Computed values

hexagonal CdO3Zn2 (No. 186), +1.6% [0001] uniaxial strain
functional: PBEsol
cell volume per atom: 13.1 Å³ per atom

monoclinic PdSb2 (No. 15), -3.6% equibiaxial strain in (001)
functional: r2SCAN
cell volume per atom: 25.1 Å³ per atom
lab value: unstrained PdSb2 (Pa-3): volume = 22.45 Å³/atom (diffraction)

GeSbScTe4, two-dimensional (2D) nanosheet
functional: PBE+rVV10L
remark: doubtful
ionisation energy: 5.74 eV

orthorhombic N2O3Ti3 (No. 36)
functional: WC
computed band gap Eg: 1.74 eV

orthorhombic CrO6RbV (No. 74)
functional: LDA
hole effective mass mh* harmonically averaged over directions: 0.863 mₑ

GeSb2Se2Te2 (Imm2), at 2 GPa
functional: PBEsol
first-shell Sb bond distance (max.): 3.182 Å
relative volume change: -4.375 %

Ta3HfC2 (P63/mmc)
functional: MACE-MPA-0 (machine-learned potential)
formation enthalpy: -0.48 eV per atom

GeSb2Se4 (R-3m)
functional: rev-vdW-DF2
remark: doubtful
electronic DOS in a window of about ±0.2 eV centered on the Fermi energy: 0.289 states/eV per atom

tetragonal AlLaNbO6Pb (No. 129)
functional: r2SCAN
cell volume per atom: 12.2 Å³ per atom

trigonal CaCl6PbSn (No. 149), -2.4% equibiaxial strain in (0001)
functional: PET-OMat-S (machine-learned potential)
energy difference ΔE with respect to the unstrained lattice: 3.768 meV atom⁻¹
mean in-plane stress σ∥ (positive = tensile): -0.779 GPa

cubic MoRe2Ti (No. 225), -3% equibiaxial strain in (110)
functional: PET-OMat-S (machine-learned potential)
cell volume per atom: 14.7 Å³ per atom

orthorhombic BFe7Ga5Si2 (No. 51)
functional: PBE
cell volume per atom: 11.7 Å³ per atom